compound, symmetry, system, lab value, method, remark, result
BAlSbAs, P1, -, -, PET-MAD-S 1.6 (machine-learned potential), -, "VRH shear modulus G 50.39 GPa; isotropic Young's modulus in the Voigt–Reuss–Hill (VRH) scheme 123.5 GPa; maximum zone-centre phonon frequency ω_max of the modelled cell 580.7 1/cm; E_rel (reference: Pm ordering, 50% unlike pairs) -48.30 meV per atom"
Ca2TiMnO6, P4/mmm, -, -, PET-OMat-S (machine-learned potential), not the ground state, VRH shear modulus G 99.30 GPa; isotropic Young's modulus in the Voigt–Reuss–Hill (VRH) scheme 245.9 GPa; elastic constant C11 299.4 GPa; elastic constant C12 81.45 GPa; elastic constant C13 83.60 GPa; elastic constant C33 314.0 GPa
Sn2Pt2S7Se, P3m1, -, -, PET-OMAD-S+D3(BJ) (machine-learned potential), doubtful: it relaxed to a cell whose proportions differ from the given one's by over 8%, VRH shear modulus G 32.72 GPa; isotropic Young's modulus in the Voigt–Reuss–Hill (VRH) scheme 84.09 GPa; elastic constant C11 170.0 GPa; elastic constant C12 62.28 GPa; elastic constant C13 46.33 GPa; elastic constant C33 52.85 GPa
zinc-blende ZnSe, F-43m, -, "shear modulus 29.1 GPa, Young's modulus 70.3 GPa (polycrystal, CVD material), C11 89.5 GPa (cubic, single crystal, 300 K, ultrasonic), C12 50.7 GPa (cubic)", PBE+U, -, VRH shear modulus G 27.96 GPa; isotropic Young's modulus in the Voigt–Reuss–Hill (VRH) scheme 72.11 GPa; elastic constant C11 101.5 GPa; elastic constant C12 25.44 GPa; elastic constant C13 45.17 GPa; elastic constant C33 80.07 GPa
ordered RuGe0.25Si0.75, R3, -, -, PET-OMat-S (machine-learned potential), -, VRH shear modulus G 82.60 GPa; isotropic Young's modulus in the Voigt–Reuss–Hill (VRH) scheme 216.1 GPa; elastic constant C11 320.5 GPa; elastic constant C12 134.7 GPa; elastic constant C13 110.6 GPa; elastic constant C33 334.9 GPa
Mg6GeZnSe8, C2/m, -, -, MACE-MPA-0 (machine-learned potential), -, VRH shear modulus G 38.54 GPa; isotropic Young's modulus in the Voigt–Reuss–Hill (VRH) scheme 95.94 GPa; ν (Hill average) 0.245; longitudinal wave velocity of the polycrystalline aggregate 5.023 km/s; polycrystalline transverse sound velocity 2.921 km/s; θD from the mean sound velocity 349.5 K
Ca3MgO4, P4/mmm, -, -, rigid-ion Morse (force field), -, VRH shear modulus G 70.15 GPa; isotropic Young's modulus in the Voigt–Reuss–Hill (VRH) scheme 177.5 GPa; elastic constant C11 210.7 GPa; elastic constant C12 109.5 GPa; elastic constant C13 53.87 GPa; elastic constant C33 276.7 GPa
Ca2CuFeO4, P4/mmm, -, -, SevenNet-l3i5 (machine-learned potential), -, VRH shear modulus G 55.00 GPa; isotropic Young's modulus in the Voigt–Reuss–Hill (VRH) scheme 142.1 GPa; elastic constant C11 256.0 GPa; elastic constant C12 142.9 GPa; elastic constant C13 32.64 GPa; elastic constant C33 164.6 GPa
RbBC7, Amm2, -, -, PET-OMAD-S (machine-learned potential), -, VRH shear modulus G 65.20 GPa; isotropic Young's modulus in the Voigt–Reuss–Hill (VRH) scheme 159.9 GPa; ν (Hill average) 0.227; longitudinal wave velocity of the polycrystalline aggregate 8.725 km/s; polycrystalline transverse sound velocity 5.188 km/s; θD from the mean sound velocity 714.1 K
Y5InN6, P2/m, -, -, PET-MAD-S 1.6 (machine-learned potential), -, VRH shear modulus G 102.0 GPa; isotropic Young's modulus in the Voigt–Reuss–Hill (VRH) scheme 251.2 GPa; ν (Hill average) 0.232; longitudinal wave velocity of the polycrystalline aggregate 6.870 km/s; polycrystalline transverse sound velocity 4.059 km/s; θD from the mean sound velocity 550.5 K
zinc-blende Si0.5Ge0.5, F-43m, -, -, LDA, -, VRH shear modulus G 58.59 GPa; isotropic Young's modulus in the Voigt–Reuss–Hill (VRH) scheme 143.1 GPa; total energy with respect to the P3m1 structure 3.36 meV per atom; ν (Hill average) 0.221; empirically estimated Vickers hardness 8.847 GPa
Nb2Mo, Fmmm, -, -, PET-OMAD-S (machine-learned potential), -, VRH shear modulus G 44.16 GPa; isotropic Young's modulus in the Voigt–Reuss–Hill (VRH) scheme 122.4 GPa; ν (Hill average) 0.386; longitudinal wave velocity of the polycrystalline aggregate 5.048 km/s; polycrystalline transverse sound velocity 2.177 km/s; θD from the mean sound velocity 286.2 K
Pb3GeSe4, Pm-3m, -, -, PBEsol, doubtful, VRH shear modulus G 32.37 GPa; isotropic Young's modulus in the Voigt–Reuss–Hill (VRH) scheme 81.76 GPa; elastic constant C11 147.7 GPa; elastic constant C12 12.42 GPa; elastic constant C44 18.78 GPa; ν (Hill average) 0.263
Co3Ag3Al2, Fmmm, -, -, MACE-MPA-0 (machine-learned potential), -, VRH shear modulus G 53.45 GPa; isotropic Young's modulus in the Voigt–Reuss–Hill (VRH) scheme 140.5 GPa
β-tin nitride, -, -, "Sn3N4 (γ, spinel, Fd-3m): shear modulus 64 GPa (nanoindentation)", PET-OMat-S+D3(BJ) (machine-learned potential), -, VRH shear modulus G 22.07 GPa; isotropic Young's modulus in the Voigt–Reuss–Hill (VRH) scheme 62.16 GPa; elastic constant C11 148.2 GPa; elastic constant C12 103.5 GPa; elastic constant C13 68.50 GPa; elastic constant C33 243.8 GPa
SnSi5C6, Cm, -, -, PET-OMAD-S+D3(BJ) (machine-learned potential), -, VRH shear modulus G 145.6 GPa; isotropic Young's modulus in the Voigt–Reuss–Hill (VRH) scheme 352.7 GPa
Ti2CoNiSi2, P21/m, -, -, PBE, -, VRH shear modulus G 101.6 GPa; isotropic Young's modulus in the Voigt–Reuss–Hill (VRH) scheme 255.9 GPa
HfZrGe2O8, Pmmm, -, -, MACE-MPA-0 (machine-learned potential), -, VRH shear modulus G 93.30 GPa; isotropic Young's modulus in the Voigt–Reuss–Hill (VRH) scheme 240.4 GPa
Ga5AlN5Sb, P3m1, -, -, PET-OMat-S (machine-learned potential), doubtful: the cell is unstable against strain in DFT, VRH shear modulus G 47.72 GPa; isotropic Young's modulus in the Voigt–Reuss–Hill (VRH) scheme 123.3 GPa; elastic constant C11 229.7 GPa; elastic constant C12 80.65 GPa; elastic constant C13 38.93 GPa; elastic constant C33 146.5 GPa
Ca2FeVO6, P4/mmm, -, -, PET-OMat-S (machine-learned potential), -, VRH shear modulus G 74.69 GPa; isotropic Young's modulus in the Voigt–Reuss–Hill (VRH) scheme 190.4 GPa; elastic constant C11 260.5 GPa; elastic constant C12 79.42 GPa; elastic constant C13 88.83 GPa; elastic constant C33 232.5 GPa
rock-salt scandium nitride, -, -, -, PW91, -, VRH shear modulus G 156.8 GPa; isotropic Young's modulus in the Voigt–Reuss–Hill (VRH) scheme 373.7 GPa; elastic constant C11 393.1 GPa; elastic constant C12 106.2 GPa; elastic constant C44 166.5 GPa; ν (Hill average) 0.191
zinc-blende ZnS, F-43m, -, "shear modulus 31.5 GPa (295 K, Voigt-Reuss-Hill average of measured elastic constants), Young's modulus 74 GPa (polycrystal, CVD, treated at high temperature and pressure), C11 102 GPa (cubic), C12 64.4 GPa (zincblende, single crystal, 298 K), C44 46.1 GPa (cubic, 293 K)", BLYP, -, VRH shear modulus G 32.97 GPa; isotropic Young's modulus in the Voigt–Reuss–Hill (VRH) scheme 83.82 GPa; elastic constant C11 88.93 GPa; elastic constant C12 47.16 GPa; elastic constant C44 44.76 GPa
Y3InN4, Pm-3m, -, -, PET-MAD-S 1.6 (machine-learned potential), -, VRH shear modulus G 114.5 GPa; isotropic Young's modulus in the Voigt–Reuss–Hill (VRH) scheme 276.8 GPa; elastic constant C11 309.7 GPa; elastic constant C12 82.50 GPa; elastic constant C44 115.1 GPa
B20 ruthenium monosilicide, -, -, -, AM05, -, VRH shear modulus G 118.6 GPa; isotropic Young's modulus in the Voigt–Reuss–Hill (VRH) scheme 305.4 GPa; elastic constant C11 357.5 GPa; elastic constant C12 180.7 GPa; elastic constant C44 144.4 GPa
Sr2HfNbO6, P4/mmm, -, -, SevenNet-l3i5 (machine-learned potential), -, VRH shear modulus G 69.37 GPa; isotropic Young's modulus in the Voigt–Reuss–Hill (VRH) scheme 181.6 GPa; elastic constant C11 242.6 GPa; elastic constant C12 143.7 GPa; elastic constant C13 83.76 GPa; elastic constant C33 319.7 GPa
ordered Mg0.75Zn0.25O, R-3m, -, -, rigid-ion Morse (force field), -, VRH shear modulus G 103.6 GPa; isotropic Young's modulus in the Voigt–Reuss–Hill (VRH) scheme 259.2 GPa; total energy with respect to the C2/m structure -0.18 meV per atom
Zn5SSe2Te2, R3m, -, -, Stillinger-Weber (force field), -, VRH shear modulus G 35.42 GPa; isotropic Young's modulus in the Voigt–Reuss–Hill (VRH) scheme 93.54 GPa; elastic constant C11 154.7 GPa; elastic constant C12 72.63 GPa; elastic constant C13 53.65 GPa; elastic constant C33 122.8 GPa
NaBiO2, R-3m, -, -, MACE-MPA-0 (machine-learned potential), -, VRH shear modulus G 30.96 GPa; isotropic Young's modulus in the Voigt–Reuss–Hill (VRH) scheme 79.40 GPa; elastic constant C11 134.2 GPa; elastic constant C12 53.54 GPa; elastic constant C13 28.50 GPa; elastic constant C33 82.35 GPa
Na2TaNbO6, P4/m, -, -, MACE-MPA-0 (machine-learned potential), -, VRH shear modulus G 100.6 GPa; isotropic Young's modulus in the Voigt–Reuss–Hill (VRH) scheme 240.6 GPa; elastic constant C11 213.2 GPa; elastic constant C12 68.97 GPa; elastic constant C13 64.78 GPa; elastic constant C33 405.5 GPa
CrFeCo6Si8, R3, -, -, SevenNet-l3i5 (machine-learned potential), -, VRH shear modulus G 75.05 GPa; isotropic Young's modulus in the Voigt–Reuss–Hill (VRH) scheme 199.2 GPa; elastic constant C11 292.6 GPa; elastic constant C12 138.9 GPa; elastic constant C13 135.8 GPa; elastic constant C33 320.3 GPa
BaSrHf2O6, Fm-3m, -, -, PBEsol, -, VRH shear modulus G 104.5 GPa; isotropic Young's modulus in the Voigt–Reuss–Hill (VRH) scheme 260.4 GPa; elastic constant C11 353.5 GPa; elastic constant C12 78.79 GPa; elastic constant C44 87.00 GPa
strontium titanate, Pm-3m, on the lattice of SrHfO3, "SrTiO3 (perovskite, Pm-3m): shear modulus 117 GPa (isotropic aggregate value); unstrained SrTiO3 (Pm-3m): Young's modulus 267 GPa; unstrained SrTiO3 (cubic perovskite, Pm-3m): C11 317.6 GPa (single crystal, 295 K), C12 104 GPa (resonant ultrasound spectroscopy); unstrained SrTiO3 (cubic, Pm-3m): C44 127 GPa", PBE, -, VRH shear modulus G 68.93 GPa; isotropic Young's modulus in the Voigt–Reuss–Hill (VRH) scheme 161.9 GPa; elastic constant C11 148.9 GPa; elastic constant C12 49.83 GPa; elastic constant C44 86.00 GPa